DFT results

HSE06 predicts that Cs2NaNF6 (Fm-3m) has a lattice parameter along the a axis of 8.619 Å, a D_calc of 4.324 g/cc and a mean nearest-neighbour distance of 2.135 Å.
r2SCAN gives Sc6CrIr5 (Immm, orthorhombic) (external pressure of 1.5 GPa) a lattice parameter along the a axis of 4.551 Å, a unit-cell edge length b of 6.475 Å, a unit-cell parameter c of 13.68 Å, a D_calc of 10.57 g/cc, a mean nearest-neighbour distance of 2.777 Å and a shortest bond length from Ir to its first coordination sphere of 2.765 Å.
HSE06 gives Cd3Zn2STe4 (Cm, monoclinic) (external pressure of 3 GPa) a lattice parameter along the a axis of 14.38 Å, a unit-cell edge length b of 4.334 Å, a unit-cell parameter c of 10.62 Å, a D_calc of 5.822 g/cc, a mean nearest-neighbour distance of 2.569 Å and a shortest bond length from Te to its first coordination sphere of 2.612 Å.
HSE06+D3 predicts that CHCl3 (P63) (at 3 GPa) has a lattice parameter along the a axis of 5.714 Å, a unit-cell parameter c of 6.201 Å, a D_calc of 2.261 g/cc and a mean nearest-neighbour distance of 1.480 Å.
HSE06 predicts that BaYLiTe3 (P2_1/m, monoclinic) has a lattice parameter along the a axis of 9.357 Å, a unit-cell edge length b of 4.515 Å, a unit-cell parameter c of 9.923 Å, a D_calc of 5.053 g/cc, a mean nearest-neighbour distance of 2.983 Å and a lattice parameter β (conventional cell) of 105.1 deg.
r2SCAN predicts that LaNiRuSn2 (P4/nmm, tetragonal) has a lattice parameter along the a axis of 4.553 Å, a unit-cell parameter c of 10.15 Å, a D_calc of 8.462 g/cc and a mean nearest-neighbour distance of 2.718 Å.
r2SCAN gives Bi3Se2S2 (C2/m, monoclinic) a lattice parameter along the a axis of 15.14 Å, a unit-cell edge length b of 4.439 Å, a unit-cell parameter c of 6.959 Å, a D_calc of 6.701 g/cc, a mean nearest-neighbour distance of 2.857 Å and a lattice parameter β (conventional cell) of 115.9 deg.
PBEsol gives LaInOSe2 (Aem2, orthorhombic) a lattice parameter along the a axis of 13.33 Å, a unit-cell edge length b of 5.774 Å, a unit-cell parameter c of 5.827 Å, a D_calc of 6.335 g/cc and a mean nearest-neighbour distance of 2.483 Å.
PBEsol gives FeCo2PtN (P4/mmm, tetragonal) (external pressure of 9 GPa) a lattice parameter along the a axis of 3.701 Å, a unit-cell parameter c of 3.774 Å, a D_calc of 12.30 g/cc, a mean nearest-neighbour distance of 2.011 Å, a shortest bond length from Co to its first coordination sphere of 1.850 Å and a largest Co–ligand distance in the first coordination shell of 1.850 Å.
r2SCAN predicts that BaCaSr2Zn2Bi4 (Cm, monoclinic) (-1.5% (001) biaxial strain) has a lattice parameter along the a axis of 17.50 Å, a unit-cell edge length b of 4.704 Å, a unit-cell parameter c of 8.196 Å, a D_calc of 6.511 g/cc, a mean nearest-neighbour distance of 3.028 Å and a shortest bond length from Ca to its first coordination sphere of 3.125 Å.
r2SCAN predicts that Sr2WAgO6 (C2/m) (+1.2% uniaxial strain along [001]) has a lattice parameter along the a axis of 10.27 Å, a unit-cell edge length b of 5.556 Å, a unit-cell parameter c of 5.716 Å, a D_calc of 6.744 g/cc, a mean nearest-neighbour distance of 2.055 Å and a shortest bond length from Sr to its first coordination sphere of 2.461 Å.
PBEsol predicts that K2CdGeO4 (I-4, tetragonal) has a lattice parameter along the a axis of 5.888 Å, a unit-cell parameter c of 7.674 Å, a D_calc of 4.085 g/cc and a mean nearest-neighbour distance of 2.060 Å.
r2SCAN gives V4Pd (Fmmm, orthorhombic) (external pressure of 12 GPa) a lattice parameter along the a axis of 3.036 Å, a unit-cell edge length b of 4.205 Å, a unit-cell parameter c of 20.13 Å, a D_calc of 8.015 g/cc and a mean nearest-neighbour distance of 2.482 Å.
HSE06 gives Zn2OCl2 (Fddd, orthorhombic) (+1.5% strain applied along the [001] axis) a lattice parameter along the a axis of 6.551 Å, a unit-cell edge length b of 9.954 Å, a unit-cell parameter c of 10.68 Å, a D_calc of 4.151 g/cc, a mean nearest-neighbour distance of 2.179 Å and a shortest bond length from Cl to its first coordination sphere of 2.447 Å.
HSE06 gives Li2HgSiS2Se2 (Fmm2, orthorhombic) a lattice parameter along the a axis of 7.876 Å, a unit-cell edge length b of 8.040 Å, a unit-cell parameter c of 11.26 Å, a D_calc of 4.329 g/cc and a mean nearest-neighbour distance of 2.302 Å.
r2SCAN+rVV10 gives ordered Ge0.75Si0.25C (P-6m2, hexagonal) a lattice parameter along the a axis of 3.183 Å, a unit-cell parameter c of 13.77 Å, a D_calc of 4.040 g/cc, a mean nearest-neighbour distance of 1.838 Å, a shortest bond length from Si to its first coordination sphere of 1.838 Å and a largest Si–ligand distance in the first coordination shell of 1.838 Å.
r2SCAN predicts that Co2Pt3Ni2 (I4mm, tetragonal) (+1.2% strain applied along the [110] axis) has a lattice parameter along the a axis of 2.688 Å, a unit-cell parameter c of 24.93 Å, a D_calc of 15.13 g/cc, a mean nearest-neighbour distance of 2.536 Å and a largest Co–ligand distance in the first coordination shell of 2.688 Å.
r2SCAN predicts that Mn6B2Si (Immm, orthorhombic) has a lattice parameter along the a axis of 6.647 Å, a unit-cell edge length b of 6.759 Å, a unit-cell parameter c of 7.500 Å, a D_calc of 7.477 g/cc, a mean nearest-neighbour distance of 2.068 Å and a shortest bond length from Mn to its first coordination sphere of 2.028 Å.
r2SCAN gives Ru2NiCu5 (P3m1, trigonal) a lattice parameter along the a axis of 2.584 Å, a unit-cell parameter c of 16.77 Å, a D_calc of 9.912 g/cc and a mean nearest-neighbour distance of 2.532 Å.
r2SCAN gives In2GaP2As (Immm, orthorhombic) (external pressure of 20 GPa) a lattice parameter along the a axis of 3.576 Å, a unit-cell edge length b of 5.147 Å, a unit-cell parameter c of 11.13 Å, a D_calc of 7.072 g/cc, a mean nearest-neighbour distance of 2.522 Å and a shortest bond length from In to its first coordination sphere of 2.590 Å.
r2SCAN predicts that Sr2Ni6Sn (C2/m, monoclinic) (+1% strain applied along the [100] axis) has a lattice parameter along the a axis of 9.643 Å, a unit-cell edge length b of 5.576 Å, a unit-cell parameter c of 5.839 Å, a D_calc of 7.081 g/cc, a mean nearest-neighbour distance of 2.521 Å and a shortest bond length from Ni to its first coordination sphere of 2.344 Å.
In experiments on unstrained MgTa2O6 (tri-rutile, P42/mnm), a = 4.719, c = 9.2 Å (powder, diffraction). HSE06 predicts that trirutile-type magnesium ditantalate (+1.5% strain applied along the [110] axis) has a lattice parameter along the a axis of 4.760 Å, a unit-cell parameter c of 9.145 Å, a D_calc of 7.729 g/cc, a mean nearest-neighbour distance of 1.987 Å, a shortest bond length from Ta to its first coordination sphere of 1.962 Å and a largest Ta–ligand distance in the first coordination shell of 2.010 Å.
PBEsol predicts that Y3Sc3P2As3Sb (Cm, monoclinic) has a lattice parameter along the a axis of 17.21 Å, a unit-cell edge length b of 3.955 Å, a unit-cell parameter c of 7.962 Å, a D_calc of 5.094 g/cc, a mean nearest-neighbour distance of 2.723 Å and a lattice parameter β (conventional cell) of 103.0 deg.
r2SCAN gives CaIrInSn (Cmc2_1, orthorhombic) (external pressure of 2 GPa) a lattice parameter along the a axis of 4.326 Å, a unit-cell edge length b of 10.57 Å, a unit-cell parameter c of 7.627 Å, a D_calc of 8.874 g/cc and a mean nearest-neighbour distance of 2.786 Å.
r2SCAN gives Cu2HgSiO4 (Pmn2_1, orthorhombic) (-1.5% strain applied along the [010] axis) a lattice parameter along the a axis of 6.529 Å, a unit-cell edge length b of 5.097 Å, a unit-cell parameter c of 5.731 Å, a D_calc of 7.309 g/cc, a mean nearest-neighbour distance of 1.806 Å and a shortest bond length from Cu to its first coordination sphere of 1.968 Å.
PBEsol gives In2GaAs3 (C2/m, monoclinic) (-1% (001) biaxial strain) a lattice parameter along the a axis of 5.614 Å, a unit-cell edge length b of 5.487 Å, a unit-cell parameter c of 16.73 Å, a D_calc of 6.755 g/cc, a mean nearest-neighbour distance of 2.659 Å and a shortest bond length from Ga to its first coordination sphere of 2.740 Å.
r2SCAN predicts that V9Nb2 (C2/m) (at 3 GPa) has a lattice parameter along the a axis of 14.28 Å, a unit-cell edge length b of 4.251 Å, a unit-cell parameter c of 5.062 Å, a D_calc of 6.963 g/cc, a mean nearest-neighbour distance of 2.575 Å and a shortest bond length from Nb to its first coordination sphere of 2.639 Å.
HSE06+D3 predicts that CO2 (carbon dioxide) (P4_2/mnm, tetragonal) (P41212 starting geometry) (remark: doubtful: two programs disagree under rVV10) has a lattice parameter along the a axis of 4.344 Å.
In experiments on ZrTiO4 (orthorhombic, Pbcn), the density is 5.06 g/cm³. PBEsol gives ZrTiO4 (P-421m) a lattice parameter along the a axis of 4.722 Å, a unit-cell parameter c of 6.199 Å, a D_calc of 4.879 g/cc, a mean nearest-neighbour distance of 1.971 Å, a shortest bond length from Ti to its first coordination sphere of 1.940 Å and a largest Ti–ligand distance in the first coordination shell of 2.011 Å.
r2SCAN gives TaV2W2Si10 (I4/mmm) a lattice parameter along the a axis of 3.188 Å, a unit-cell parameter c of 39.30 Å, a D_calc of 7.747 g/cc and a mean nearest-neighbour distance of 2.552 Å.
r2SCAN gives TlPbBr3 (Pnma, orthorhombic) a lattice parameter along the a axis of 8.442 Å, a unit-cell edge length b of 4.610 Å, a unit-cell parameter c of 17.40 Å, a D_calc of 6.390 g/cc and a mean nearest-neighbour distance of 3.098 Å.
HSE06 predicts that PbGeSeO6 (P312) has a lattice parameter along the a axis of 4.911 Å, a unit-cell parameter c of 5.517 Å, a D_calc of 6.553 g/cc, a mean nearest-neighbour distance of 1.892 Å, a shortest bond length from Pb to its first coordination sphere of 2.555 Å and a largest Pb–ligand distance in the first coordination shell of 2.555 Å.